r2SCAN, of the electrons alone, at long wavelengths run on Na2PtC2 [P-3m1, #164] finished: n = 3.074, birefringence Δn = 2.351
r2SCAN+rVV10 run on BiScO4 [P2/c, #13] finished: calculated density = 7.04 g/cc, cohesive energy (E_coh) = 5.23 eV/atom
r2SCAN+rVV10 run on LiBiO2 [C2/c, #15] finished: cell volume per atom = 15 Å³/atom [measured: LiBiO2 (Ibam): volume 14.51 Å³/atom (diffraction)]
DFT (r2SCAN) run on Pd5GaP [P4/mmm, #123], (100) face finished: surface energy per unit area = 1.5 J m⁻²
RPBE run on ThTcRuP2 [I-4m2], (001) surface finished: hydrogen adsorption energy calculated with the RPBE functional = -0.52 eV, nitrogen adsorption energy calculated with the RPBE functional = -0.96 eV, difference in energy of adsorption (H minus N) at the GGA-RPBE level = 0.44 eV
hybrid DFT (HSE06) run on CrTiO5 [C2/c, #15] finished: calculated Eg = 2.9 eV
LDA (rigid bands) run on Br|Ge1Si1|H at −1.5% strain with 24×10¹² electrons per cm² finished: bandgap Stark shift = 70 meV, gate bias = 1.35 V, gate-stack CET = 1.38 nm
DFT (PBE) run on AcO [Fm-3m, #225] finished: calculated density = 10.35 g/cc, energy relative to the most stable decomposition products = 201 meV per atom, cohesive energy (E_coh) = 5.96 eV/atom, N(EF) = 0.52 per eV per atom